DFT results

TaNbO5 (#10) (-2.4% isotropic strain within the (001) plane) was studied in PET-MAD-S 1.6 (machine-learned potential), where its volume equals 17.1 Å³/atom.
cubic double perovskite Ba2YBiO6 (under 2.5 GPa) was studied in DFT (LDA), where its volume equals 15.0 Å³/atom. In the lab, Ba2YBiO6 (Fm-3m) at ambient pressure shows a volume of 15.73 Å³/atom (diffraction).
Within PET-OMat-S (machine-learned potential), lutetium oxide (#164) is found to have a volume of 12.7 Å³/atom. In the lab, Lu2O3 (I213) shows a volume of 13.94 Å³/atom (diffraction).
Within MS2, SrBi2O6 (#162) is found to have a volume of 16.2 Å³/atom. In the lab, SrBi2O6 (P-31m) shows a volume of 15.77 Å³/atom (diffraction).
AlGaSb2 (#115) was studied in r2SCAN+D4, where its volume equals 28.9 Å³/atom.
HgZnS2 (#160) was studied in DFT-PBEsol, where its volume equals 22.2 Å³/atom.
Within PBE+D4, Li2NaAs (#225) is found to have a volume of 16.3 Å³/atom.
Pt2Y (Fd-3m) was studied in DFT (r2SCAN), where its volume equals 18.7 Å³/atom. Experiment gives it a volume of 18.22 Å³/atom (diffraction).
copper manganese tin selenide (#42) was studied in CHGNet 0.3.0 (machine-learned potential), where its volume equals 24.2 Å³/atom.
gallium nitride (#194) was studied in rev-vdW-DF2, where its volume equals 15.7 Å³/atom. In the lab, GaN (P63mc) shows a volume of 11.52 Å³/atom (diffraction).
Within DFT-PBEsol, BaSrZr2O6 (P4/mmm) is found to have a volume of 14.4 Å³/atom.
Within DFT-PBEsol, ScCuSTe (#25) (-3% [001] uniaxial strain) is found to have a volume of 20.4 Å³/atom.